| formula | space group | case | theory | result | experimental value |
|---|---|---|---|---|---|
| rhombohedral CsBa4Au3Sb2 | No. 160 | - | r2SCAN+rVV10 | heat of formation -0.89 eV atom⁻¹ | - |
| rhombohedral Lu9Al7O24 | No. 167 | - | DFT-HSE06 | calculated energy band gap 5.77 eV | - |
| orthorhombic FeSnO2F2 | No. 31 | - | r2SCAN+U | heat of formation -2.23 eV atom⁻¹ | - |
| orthorhombic RbBrCl2 | No. 62 | - | r2SCAN+rVV10 | magnetic moment per atom 0.00 μ_B/atom | - |
| GaPO4 | I-4 | - | DFT-r2SCAN | r2SCAN high-frequency relative permittivity 2.36 | GaPO4 (P3121): electronic permittivity = 2.57 (optical) |
| monoclinic Bi2AlS4I | No. 12 | - | optB86b-vdW | density ρ 5.70 g/cm3; E_compound − E_competing phases 31 meV/atom | - |
| ScNi4As2 | P42/mnm | - | DFT-r2SCAN | volume 13.2 Å3/atom | - |
| NiAlF6 | P21/c | - | r2SCAN+U | volume 10.6 Å3/atom | - |
| monoclinic CsAlSbCl7 | No. 9 | - | DFT-PBE | magnetic moment per atom 0.00 μ_B/atom | - |
| cubic ZrNi4Ru | No. 216 | - | DFT-PBEsol | largest site-resolved magnetic moment 0.57 μB; net magnetization 0.31 T; absolute spin polarisation at the Fermi level 67 %; min(E_non-FM) − EFM 5 meV per magnetic atom | - |
| BeMn3O4 | P-43m | - | r2SCAN+U | volume 11.2 Å3/atom | - |
| trigonal Rb2TiSb2S6 | No. 147 | - | evGW0 | calculated energy band gap 2.27 eV | - |
| trigonal Rb2GaH3 | No. 164 | - | HSEsol | magnetic moment per atom 0.00 μ_B/atom | - |
| rhombohedral Mg2AlTaO6 | No. 146 | - | DFT-r2SCAN | volume 10.2 Å3/atom | - |
| tetragonal ZrHg3GeTe | No. 129 | - | DFT-r2SCAN | modulus of rigidity (G) 19 GPa; Young's modulus 48 GPa | - |
| tetragonal LiV3O4 | No. 139 | - | DFT-r2SCAN | K 189 GPa; modulus of rigidity (G) 113 GPa; Young's modulus 282 GPa | - |
| cubic LiHfIrSn | No. 216 | - | DFT-r2SCAN | calculated min. direct gap 2.51 eV | - |
| monoclinic Rb2AgCoCl6 | No. 12 | - | r2SCAN+U+rVV10 | volume 25.9 Å3/atom | - |
| monoclinic Ba3Cr2O8 | No. 5 | element: Cr | PBEsol+U+V | mean U_LR 6.96 eV; linear-response inter-site V averaged over the ligands 2.25 eV; fraction of d character at the top of the valence band in PBEsol+U+V 30 % | - |
| Mg2O(OH)2 | P-3m1 | - | r2SCAN+D3 | magnetic moment per atom 0.00 μ_B/atom | - |
| rhombohedral LiBF4 | No. 148 | - | r2SCAN+rVV10 | calculated energy band gap 9.05 eV | - |
| Rb2Ag2SiTe4 | Ibam | - | r2SCAN+rVV10 | heat of formation -0.57 eV atom⁻¹ | - |
| antifluorite Rb2S | - | - | DFT-HSE06 | magnetic moment per atom 0.00 μ_B/atom | - |
| tetragonal PaSb2 | No. 129 | - | DFT-r2SCAN | calculated energy band gap 0.00 eV | - |